{"formula": "Y2ScInN4", "sg": "I4/mmm", "case": "ε_biax = +1% in the (110) plane", "xc": "PBE", "remark": "without LO-TO splitting", "ω_max(Γ) [cm^-1]": 478}
{"formula": "AuCu5Br6", "sg": "P3m1", "xc": "GFN1-xTB (tight binding)", "remark": "without LO-TO splitting", "ω_max(Γ) [cm^-1]": 194}
{"formula": "TiSiO4", "sg": "Cmmm", "case": "-1% biaxial strain in the (001) plane", "xc": "PET-OMat-S (machine-learned potential)", "remark": "without LO-TO splitting", "ω_max(Γ) [cm^-1]": 848}
{"formula": "ScTiN2", "sg": "P4/mmm", "case": "5 GPa", "xc": "LDA", "remark": "without LO-TO splitting", "ω_max(Γ) [cm^-1]": 643}
{"formula": "HfWSiGe", "sg": "Pmmm", "xc": "PET-OMAD-S (machine-learned potential)", "remark": "without LO-TO splitting", "ω_max(Γ) [cm^-1]": 296}
{"formula": "InGaAlSb3", "sg": "Imm2", "case": "+2% biaxial strain in the (100) plane", "xc": "PBEsol", "remark": "without LO-TO splitting", "ω_max(Γ) [cm^-1]": 306}
{"formula": "SD-Li2PNO2", "case": "ε_biax = +3% in the (010) plane", "xc": "r2SCAN", "remark": "without LO-TO splitting", "ω_max(Γ) [cm^-1]": 1080}
{"formula": "GaBSb2", "sg": "P-4m2", "xc": "SevenNet-0+D3(BJ) (machine-learned potential)", "remark": "without LO-TO splitting", "ω_max(Γ) [cm^-1]": 536}
{"formula": "InGaPSb", "sg": "Pmm2", "case": "+2% biaxial strain in the (001) plane", "xc": "CHGNet 0.3.0 (machine-learned potential)", "remark": "doubtful: it relaxed to a cell whose proportions differ from the given one's by over 8%; without LO-TO splitting", "ω_max(Γ) [cm^-1]": 198}
{"formula": "Ca2PbHf3O9", "sg": "P4/mmm", "xc": "MACE-MPA-0 (machine-learned potential)", "remark": "without LO-TO splitting", "ω_max(Γ) [cm^-1]": 850}
{"formula": "nitratine (nitrate of soda)", "experiment": "NaNO3 (R-3c): highest zone-centre phonon 1384 cm⁻¹ (powder, film, micro-Raman)", "xc": "PBE", "remark": "without LO-TO splitting", "ω_max(Γ) [cm^-1]": 1340}
{"formula": "WCu", "sg": "Pm-3m", "xc": "EAM (force field)", "remark": "without LO-TO splitting", "ω_max(Γ) [cm^-1]": 232}
{"formula": "Sc2YN3", "sg": "P-3m1", "xc": "SevenNet-0 (machine-learned potential)", "remark": "without LO-TO splitting", "ω_max(Γ) [cm^-1]": 634}
{"formula": "PbZnTe2", "sg": "R-3m", "xc": "PET-OMat-S (machine-learned potential)", "remark": "without LO-TO splitting", "ω_max(Γ) [cm^-1]": 116}
{"formula": "LaRu2BiO6", "sg": "R32", "xc": "CHGNet 0.3.0 (machine-learned potential)", "remark": "without LO-TO splitting", "ω_max(Γ) [cm^-1]": 389}
{"formula": "Zn5SeTe4", "sg": "R3m", "xc": "Stillinger-Weber (force field)", "remark": "without LO-TO splitting", "ω_max(Γ) [cm^-1]": 305}